Simulation summary

| crystal | space group | case | functional | remark | result | experimental value |
|---|---|---|---|---|---|---|
| Heusler Co2MnSi | No. 225 | - | AM05 | - | lattice constant a 5.553 Å | a = 5.62 Å (diffraction) |
| Cs3Nb2AsSe11 | Cc | - | DFT-PBEsol | - | formation energy -0.76 eV/atom | - |
| γ-CuI | No. 216 | - | BEEF-vdW | - | volume 29.3 Å³/atom | volume 27.74 Å³/atom (diffraction) |
| CoB | No. 62 | - | optB86b-vdW | - | formation energy -0.40 eV/atom | - |
| ErAG (Er3Al5O12) | - | - | HSEsol | - | volume 10.4 Å³/atom | volume 10.78 Å³/atom (293 K, diffraction) |
| hexagonal CdS | - | - | PBE+D3 | without LO-TO splitting | highest zone-center phonon 294 cm-1 | CdS (F-43m): highest zone-centre phonon 246 cm⁻¹ (film, 4.1 nm, 100 K, in situ resonant Raman) |
| NbS2Cl2 | No. 12 | - | SCAN | - | volume 22.4 Å³/atom | volume 21.90 Å³/atom (diffraction) |
| stannite Cu2CdSnSe4 | - | - | DFT-PBEsol | - | volume 24.0 Å³/atom | volume 24.26 Å³/atom (diffraction) |
| chalcopyrite CuGaS2 | - | - | DFT (LDA) | - | static dielectric constant 11.0 | static permittivity 9.53 (average over crystal directions) |
| KNb3O8 | Cmcm | on the r2SCAN structure | an optimally tuned hybrid with spin-orbit coupling | - | computed least direct gap 5.07 eV | - |
| Pb3BiV3O12 | No. 9 | - | r²SCAN+D3 | - | volume 16.2 Å³/atom | - |
| diamond-cubic Ge | Fd-3m | - | rVV10 | the same as without the splitting, since it has no polar mode | highest phonon at Γ with LO-TO splitting 262 cm⁻¹ | zone-centre LO phonon 301 cm⁻¹ (300 K) |